Simulation summary

Crystal; Symmetry; Theory; Result; measured
BiCu3S3; P212121; r2SCAN meta-GGA; calculated least direct gap with spin-orbit coupling 0.73 eV; BiCu3S3 (P212121): smallest direct gap 1.18 eV (film, 80 K, optical absorption onset)
Ca13 F43 Y6; No. 146; r2SCAN meta-GGA; "nearest neighbours (Y–F) 2.21 Å; nearest neighbours (Ca–F) 2.28 Å"; -
Cu1 F8 Na2 Pd1; No. 65; r2SCAN meta-GGA; calculated least direct gap 1.38 eV; -
Ca1 Mg2 Np1 O6; No. 146; r2SCAN meta-GGA; electron mass (in the ab plane) 24 m_e; -
Fe2Ni8In; C2/m; r2SCAN meta-GGA; "electrons per atom (filled shells, In 5p) 2.7; band centre from the Fermi level (filled shells, In 5p) -4.10 eV"; -
Ba2 Ga3 Pd5; No. 72; r2SCAN meta-GGA; "plasma frequency 2.96 eV; rms Fermi velocity 4.40 ×10⁵ m/s; resistivity times mean free path 27.1 ×10⁻¹⁶ Ω m²; lowest plasma frequency 2.26 eV; highest plasma frequency 3.31 eV; resistivity times mean free path along best axis 22.8 ×10⁻¹⁶ Ω m²"; -
Ag2 Cl5 Zn1; No. 15; r²SCAN+rVV10; "mean Bader charge (Ag) 0.75 e; mean Bader charge (Zn) 1.19 e; mean Bader charge (Cl) -0.54 e"; -
CaPb2PtO6; Cmmm; r2SCAN meta-GGA; "interband ε2 (3 eV) 2.9; interband ε2 (5 eV) 3.5"; -
Tl2PuCl6; P21/c; r²SCAN+U; "sizes of spin moments (with spin-orbit coupling, Pu) 3.68 μB; net spin moment (with spin-orbit coupling) 3.86 μB per formula unit"; -
Ag1 Ir1 La2 Zn1; No. 11; r2SCAN meta-GGA; "colour CIELAB (L*) 76; colour CIELAB (a*) 2; colour CIELAB (b*) 4; colour CIELAB (C*) 4"; -
Mo13 V2; No. 2; r2SCAN meta-GGA; "plasma frequency 6.66 eV; rms Fermi velocity 7.24 ×10⁵ m/s; resistivity times mean free path 8.55 ×10⁻¹⁶ Ω m²; lowest plasma frequency 6.30 eV; highest plasma frequency 6.90 eV; resistivity times mean free path along best axis 8.15 ×10⁻¹⁶ Ω m²"; -
Ba1 Ga3 Pt5; No. 63; r2SCAN meta-GGA; "absorption of a small sphere in water (400 to 700 nm) 19 μm²/μm³; absorption of a small sphere in water (700 to 1350 nm) 5.7 μm²/μm³"; -
Mn1 Mo1 O6 Sr2; No. 87; r²SCAN+U; elastic constant (C16) 13.2 GPa; -
Fe1 Ga4 Y1; No. 11; r2SCAN meta-GGA; "field gradient Vzz (Y) -2.34 ×10²¹ V/m²; field gradient's asymmetry (Y) 0.74; field gradient Vzz (Fe) -3.84 ×10²¹ V/m²; field gradient's asymmetry (Fe) 0.79"; -
Sc2Co2Ni15; R-3m; r2SCAN meta-GGA; magnetic moment 0.59 μB per atom; -
Co9 Ta2 V1; No. 123; r2SCAN meta-GGA; "resistivity times mean free path along worst axis 27.5 ×10⁻¹⁶ Ω m²; spin polarisation of current -34 %"; -